Al3 O8 Te1 Tl1 [#166] was studied in r2SCAN+rVV10, where its enthalpy of formation equals -2.3 eV per atom.
Within DFT-r2SCAN, Fe2 Na1 O6 Sr1 [#225] is found to have an enthalpy of formation of -1.8 eV per atom.
Within DFT-r2SCAN, Hf3 Lu2 O9 [#8] is found to have an enthalpy of formation of -3.8 eV per atom.
Within DFT-HSE06, Br2 I1 Ir1 [#12] is found to have a calculated minimum direct band gap of 2.36 eV.
IrPdB [Fdd2] was studied in DFT-PBE, where its calculated E$_{g}$ equals 0.0 eV.
Br3 Cl2 Co1 Mo1 [#2] was studied in r2SCAN+rVV10, where its maximum local magnetic moment equals 2.40 Bohr magnetons and its spontaneous magnetization equals 0.00 T.
Within DFT-r2SCAN, RbTi(SO4)2 [C2/m] is found to have a calculated E$_{g}$ of 0.6 eV.
Li2 P2 Th1 [#164] was studied in r2SCAN+rVV10, where its D$_{calc}$ equals 4.97 g/cm³, its formation energy ΔE$_{cp}$ relative to the most competing phases equals -25 meV/atom and its E$_{coh}$ equals 4.55 eV per atom.
Within DFT-HSE06, Fr3Ra2SbBr4 [R-3m] is found to have a calculated minimum direct band gap of 1.26 eV.
As2 Fe3 P4 [#58] was studied in DFT-r2SCAN, where its magnetic moment equals 0.0 μ_B/atom.
Within DFT-HSE06, VN3S2Cl2 [P-1] is found to have a calculated E$_{g}$ of 1.7 eV.
Within DFT-r2SCAN, Rb3GdF6 [P-3m1] is found to have a mean atomic volume of 20 Å3/atom.
Within DFT-r2SCAN, GdTiMoN4 [C2/m] is found to have a mean atomic volume of 11 Å3/atom.
Within DFT-r2SCAN, Fe2SiO4 [R3m] is found to have a mean atomic volume of 10 Å3/atom. In experiments on Fe2SiO4 (Pnma), the volume is 10.98 Å³/atom (diffraction).
Within DFT-r2SCAN, Hf2ReB6 [P6/mmm] is found to have an elastic shear modulus of 209.7 GPa and an elastic modulus of 503 GPa.
Within DFT-r2SCAN, V6IrSi [Pm-3] is found to have a magnetic moment of 0.0 μ_B/atom.
Within DFT-HSE06, La1 P3 Si1 [#14] is found to have a calculated E$_{g}$ of 1.3 eV.
Within the learned potential PET-MAD, at its own relaxed structure and not DFT's, Hg1 In1 Pd2 [#123] is found to have an atomic volume predicted by a machine-learning interatomic potential of 17.55 Å3/atom, a formation energy calculated with a machine-learned force field (MLFF) of -0.410 eV per atom and a ΔE above competing phases (ML potential) of 32 meV/atom.
Within DFT-PBE, Mg1 Mn2 Ni1 O6 [#146] is found to have a magnetic moment of 0.4 μ_B/atom.
Cl1 La1 Mo1 O4 [#7] was studied in DFT-r2SCAN, where its magnetic moment equals 0.0 μ_B/atom.
S4 V5 [#87] was studied in DFT (LDA), where its enthalpy of formation equals -1.1 eV per atom.
Within DFT-PBE, witherite (BaCO3) [Pnma] is found to have an enthalpy of formation of -2.2 eV per atom. Measurements on it find a formation enthalpy of -1218.8 kJ/mol (298 K).
Within DFT-r2SCAN, Be1 O3 Si1 [#40] is found to have an enthalpy of formation of -2.9 eV per atom.
MgHg(SeO3)2 [P21/c] was studied in DFT-r2SCAN, where its D$_{calc}$ equals 5.74 g/cm³ and its E$_{coh}$ equals 3.67 eV per atom.
Au1 Ba1 Cu1 H1 [#156] was studied in DFT-r2SCAN, where its D$_{calc}$ equals 7.99 g/cm³, its E$_{coh}$ equals 3.32 eV per atom and its electronic DOS g(E$_{F}$) equals 0.236 per eV per atom.
Within r2SCAN+rVV10, As1 Mg1 P1 Sn1 [#24] is found to have a mean atomic volume of 26 Å3/atom.
In1 Rb1 S2 [#119] was studied in DFT-r2SCAN, where its enthalpy of formation equals -1.1 eV per atom.
Within DFT-r2SCAN, As2 Cs1 F7 [#2] is found to have a calculated E$_{g}$ of 5.3 eV.
LuC8 [P6/mmm] was studied in DFT-r2SCAN, where its magnetic moment equals 0.0 μ_B/atom.
Within DFT-r2SCAN, BeB4C2N2 [P1] is found to have a magnetic moment of 0.0 μ_B/atom.
Li1 Ni1 Pd2 [#65] was studied in DFT-r2SCAN, where its magnetic moment equals 0.3 μ_B/atom.
Ag1 Te2 Y1 [#166] was studied in r2SCAN+rVV10, where its D$_{calc}$ equals 6.52 g/cm³, its formation energy ΔE$_{cp}$ relative to the most competing phases equals 61 meV/atom and its E$_{coh}$ equals 4.15 eV per atom. When Ag1 Te2 Y1 (trigonal, CuScS2 type, P3m1) is measured, the density is 6.6 g/cm³ (X-ray).